BrF₃ (bromine trifluoride) (Cmc2₁)
functional: r2SCAN meta-GGA
volume: 16 Å³ per atom
experiment: volume 16.07 Å³/atom (diffraction)

Be₂Co₅P (I4/mmm)
functional: r2SCAN meta-GGA
density: 7.39 g/cm³
energy above competing phases: 108 meV/atom
cohesive energy: 4.53 eV/atom
states at Fermi level: 0.28 per eV per atom

GdHg3Tl2 (P6322)
functional: r2SCAN meta-GGA
largest atomic moment: 7.28 μB
magnetisation: 0.00 T
size of the spin polarisation at Fermi level: 0.0 %
lead of parallel spins over the best other order: -6 meV per magnetic atom

InEu₂NaS₄ (I-42m)
functional: r2SCAN+U, with Eu²⁺ and U = 5 eV
position of the lowest empty 4f level by r2SCAN+U: 10.0 eV
position of the highest filled 4f level by r2SCAN+U: -0.2 eV